DFT results

Compound & Space group & Method & Result & observed \\
\hline
SbOBr & P4/nmm & HSE06+D3 & theoretical lowest direct bandgap 2.83 eV; theoretical electronic band gap E$_{g}$ with SOC included 2.17 eV; crystal density 6.35 g/cm3; decomposition energy (negative if stable) 22 meV atom⁻¹ & - \\
Y3Au2 & P4/mbm & PBEsol & volume per atom 24 A^3/atom & volume 25.38 Å³/atom (293 K, diffraction) \\
double perovskite Sr$_{2}$ZnMoO$_{6}$ & No. 87 & HSE06 & theoretical band-gap energy 3.6 eV & band gap 2.7 eV (powder, diffuse reflectance) \\
Be2 Cd1 Se3 & No. 43 & HSE06 & HSE06 hole complexity factor 1.1; HSE06 hole effective mass along the lightest direction 0.37 m0; HSE06-calculated hole mass m$_{h}$ along the highest-mass direction 1.49 m0; min[E$_{VB1}$(k) − E$_{VB2}$(k)] for the top two valence bands near the VBM (HSE06) 0.04 eV; assured hole Fermi surface complexity factor (HSE06) 1.1; assured hole DOS mass m$_{dh}$ calculated with the HSE06 hybrid functional 0.66 m0 & - \\